{"formula": "B1 NaH", "xc": "PET-OMat (a learned potential that was trained on PBE), at its own relaxed structure and not DFT's", "E_f [eV/atom]": -0.2, "expt.": "formation enthalpy = -56.3 kJ/mol (rock-salt, 298 K)"}
{"formula": "orthorhombic GdAlO3", "xc": "revPBE", "volume per atom [Å3/atom]": 11, "expt.": "volume = 10.38 Å³/atom (295 K, diffraction)"}